K2SCl4Br2 (I4/mmm)
functional: HLE16
mean electronic relative permittivity: 3.104
long-wavelength refractive index (mean over directions): 1.762
birefringence (extraordinary less ordinary index): 0.136

YAgSe2 (#12), +3% biaxial strain in the (100) plane, other dimensions held
functional: SCAN+rVV10
mean electron mass: 0.23 m_e

SrAg4Zn (#187), +3% biaxial strain in the (0001) plane, other dimensions held
functional: LDA
density of states within about 0.2 eV of the Fermi level: 0.441 states/eV per atom
energy relative to the unstrained cell: 17.86 meV/atom
mean in-plane stress, positive in tension: 4.578 GPa

Ti6InSn (#25)
functional: HSE06
density of states within about 0.2 eV of the Fermi level: 0.530 states/eV per atom

XeF2 (#139), at 8 GPa
functional: HSE06+D3
lattice constant a: 3.820 Å
lattice constant c: 6.838 Å
density: 5.634 g/cm³
mean distance to the nearest neighbour: 1.987 Å
shortest distance from Xe to its first shell of neighbours: 1.987 Å
longest distance from Xe to its first shell of neighbours: 1.987 Å
lab value: XeF2 (I4/mmm) at ambient pressure: a = 4.315, c = 6.99 Å (diffraction); XeF2 (body-centred tetragonal, I4/mmm) at ambient pressure: density = 4.32 g/cm³ (298 K)

TaCo4Ge5 (#123)
functional: r2SCAN+rVV10
energy of formation: 0.08 eV/atom

CaCoRuSiGe (#99)
functional: MACE-MPA-0 (machine-learned potential)
volume: 16.9 Å³/atom

BaPt3B (#99)
functional: PET-OMat-S (machine-learned potential)
volume: 18.0 Å³/atom

ordered Sn1.5Si1.5N4 (#5), +1.5% uniaxial strain along [001]
functional: PET-OMat-S+D3(BJ) (machine-learned potential)
energy relative to the unstrained cell: 1.238 meV/atom
uniaxial stress, positive in tension: 2.229 GPa

BAl3P4 (#38)
functional: PBEsol
mean electron mass: 0.50 m_e

CaPt2GaSn (P4/nmm)
functional: MACE-MPA-0 (machine-learned potential)
volume: 21.2 Å³/atom

C6H5BrN2 (#2)
functional: HSE06+D3(BJ)
remark: doubtful: the cell isn't fully relaxed
energy of formation: -0.03 eV/atom

Sb2S3, 2D sheet
functional: r2SCAN
ionization energy: 5.68 eV

Ba2BiSbO6 (#8)
functional: PBEsol
onset of strong absorption (10 per μm): 1.641 eV
reflectance at 589 nm: 20.48 %
refractive index at 589 nm: 2.473
refractive index at 193 nm: 2.157
extinction coefficient at 193 nm: 1.088

Hf2NbS3Te3 (#156)
functional: LDA
remark: doubtful: it includes the strain energy of another functional's geometry
energy of formation: -1.06 eV/atom

CsCl-type NiMn, +2% uniaxial strain along [001]
functional: HSE06
net moment: 2.50 μB/atom

Sc4N2Te3 (#62), +1.5% uniaxial strain along [100]
functional: PBEsol
energy relative to the unstrained cell: 1.224 meV/atom
uniaxial stress, positive in tension: 1.196 GPa

Ca2Hf7O16 (#148)
functional: SevenNet-0 (machine-learned potential)
volume: 12.4 Å³/atom
lab value: volume = 12.21 Å³/atom (diffraction)

MoCoPt6 (#123)
functional: MACE-MPA-0 (machine-learned potential)
remark: not the ground state
bulk modulus: 259 GPa

CsInCdCl6 (P312)
functional: MS1
energy of formation: -1.41 eV/atom

MgTaPd6 (#123)
functional: SevenNet-0 (machine-learned potential)
elastic constant C44: 52.77 GPa
Poisson's ratio (Hill average): 0.369
longitudinal speed of sound in a polycrystal: 4.225 km/s
transverse speed of sound in a polycrystal: 1.927 km/s
elastic Debye temperature: 258.1 K

BeMg3S4 (#121)
functional: r2SCAN
elastic Debye temperature: 441.8 K

Mg3SnSi2O8 (#12), +1% biaxial strain in the (100) plane
functional: PBEsol
calculated smallest direct gap: 2.675 eV

Ni2Ag2In5Bi (#156), at 2 GPa
functional: r2SCAN
remark: doubtful
density of states within about 0.2 eV of the Fermi level: 0.447 states/eV per atom